Calculations on HgGeTeO₆ (P312, #149) with HSE06 yield a calculated minimum vertical gap between the valence and conduction bands of 3.26 eV and a calculated E_gap with SO coupling of 2.31 eV.
Calculations on In2SeS (P63mc) with HSE06 yield a calculated minimum vertical gap between the valence and conduction bands of 1.43 eV and a calculated E_gap with SO coupling of 1.41 eV.
As measured, MgTa2O6 (P42/mnm) has a band gap of 4.28 eV (absorption edge in optical transmission). With HSE06, we obtain for MgTa₂O₆ (magnesium tantalate) (I4₁/amd, #141) a calculated minimum vertical gap between the valence and conduction bands of 4.36 eV, a density of 6.95 g cm⁻³ and an energy above the convex hull of competing phases of 46 meV/atom.
Calculations on Cd3Sn2TeI4Br4 (P-3m1) with r2SCAN+rVV10 yield a calculated minimum vertical gap between the valence and conduction bands of 1.46 eV.
Calculations on TaLiO₂ (R3̄m, #166) with HSE06 yield a calculated minimum vertical gap between the valence and conduction bands of 2.77 eV.
Calculations on CsMgP (P4/nmm) with HSE06 yield a calculated minimum vertical gap between the valence and conduction bands of 2.08 eV and a calculated E_gap with SO coupling of 2.02 eV.
With HSE06, we obtain for Bi₃Te₂S (P3̄m1, #164) a calculated minimum vertical gap between the valence and conduction bands of 0.16 eV and a calculated E_gap with SO coupling of 0.06 eV.
With HSE06, we obtain for Cd₃Na₁₄Sb₄O₂₀ (P1̄, #2) a calculated minimum vertical gap between the valence and conduction bands of 3.27 eV.